First-principles data

crystal & symmetry & method & remark & magnetization M [Bohr magnetons per atom] & measured \\
\hline
Sm-Os-Zn compound Sm₂Os₃Zn & #194 & r²SCAN & 4f moments left out & 0.0 & - \\
MgCu4In & F-43m & r²SCAN & - & 0.0 & - \\
FeAg6Al2 & I4/mmm & r²SCAN & - & 0.0 & - \\
magnesium protactinium oxide MgPa₂O₆ & #162 & HSE06 & - & 0.0 & - \\
silver sulfide AgS₂ & #12 & r²SCAN+rVV10 & - & 0.0 & - \\
potassium arsenide K₅As₄ & #4 & r²SCAN+rVV10 & - & 0.0 & - \\
barium ruthenium oxide BaRuO₃ & #31 & r²SCAN & - & 0.0 & BaRuO3 (3C cubic perovskite, Pm-3m): saturation moment per atom 0.16 μB \\
sodium platinum phosphide Na₂Pt₃P & #166 & r²SCAN & - & 0.0 & - \\
Zr11C8 & C2/m & r²SCAN & the magnetic order is undecided & 0.1 & - \\
bismuth ruthenium oxide BiRu₃O₉ & #148 & r²SCAN+rVV10 & - & 0.0 & - \\
LiMg₁₄Ni₄O₂₀Tc & #2 & r²SCAN+U & - & 0.0 & - \\
LiCuCdSiSe2S2 & C2 & r²SCAN+rVV10 & - & 0.0 & - \\